molybdenum sesquisulfide in No. 11, +1.5% uniaxial strain along [010] | GFN1-xTB (tight binding) (remark: doubtful: it relaxed to a cell whose proportions differ from the given one's by over 8%) | volume: 19 Å³/atom [observed: unstrained Mo2S3 (P21/m): volume 16.48 Å³/atom (diffraction)]
GeBi2Se2Te2 in R-3m, at 4 GPa | HSE06 | calculated band gap: 0.0 eV
Pt7Al in Fm-3m, on the lattice of Hg7Al | LDA | density of states within about 0.2 eV of the Fermi level: 2.257 states/eV per atom
Cd5SSeTe3 in Cm | r2SCAN | hole mass (harmonic mean over directions): 0.439 m_e
Ga2PAs in No. 123, on the lattice of In2PAs | rVV10 (remark: doubtful) | density of states within about 0.2 eV of the Fermi level: 0.644 states/eV per atom
Cu6ZnO8 in Fm-3m | OFR2 (remark: doubtful: it includes the strain energy of another functional's geometry) | formation energy: -0.8 eV/atom
CsScTe2O8 in No. 164 | GAM | volume: 21 Å³/atom
NiCo3Rh8Mo4 in No. 8 | MACE-MPA-0 (machine-learned potential) | volume: 14 Å³/atom
Hf2Nb3MoN6 in Amm2, -3% biaxial strain in the (001) plane | r2SCAN+SOC | density of states within about 0.4 eV of the Fermi level: 0.334 states/eV per atom
ZrSi in Cmmm, on the lattice of TiSi | r2SCAN | mean distance to the nearest neighbour: 2.630 Å | mean distance from the Zr site to its 12 nearest neighbours: 2.740 Å
Mn2GeCl6 in C2/m, spins 90° spiral | optB86b-vdW+U | largest spin moment on one atom: 4.641 μB | energy relative to the parallel start: -0.367 meV per Mn atom
InAl3Ga4As6Sb2 in No. 8, +2.4% uniaxial strain along [100] | r2SCANh | calculated band gap: 1.0 eV
AlRh3Gd2 in No. 166, at 2.5 GPa | PBEsol | volume: 17 Å³/atom
BiNa2Rb in No. 59 | TASK | electron effective mass: 0.19 m_e
MgHg3Se2Te2 in No. 160 | SCAN0 | calculated smallest direct gap: 0.736 eV
L11 CuPt in No. 166, +1.6% biaxial strain in the (10-10) plane, other dimensions held | PET-OMAD-S (machine-learned potential) | energy relative to the unstrained cell: 9.434 meV/atom | mean in-plane stress, positive in tension: 6.713 GPa